compound	symmetry	case	functional	result	experimental value
C40 VSi2	-	-	r2SCAN	modulus of rigidity 163 GPa; Young's modulus (Y) 379 GPa	shear modulus = 147.9 GPa (single crystal, Hill average of measured single-crystal elastic constants), Young's modulus = 331 GPa
ZrNiIr	Imma	(121) surface, no spin	r2SCAN	vacuum work function 4.32 eV	-